In the lab, unstrained Sc (P63/mmc) shows a volume of 24.97 Å³/atom (diffraction).
Task: estimate the GGA-PBEsol result for alpha-scandium ((10-10)-plane biaxial strain: +1.5%).
Answer: volume 24.1 Å³ per atom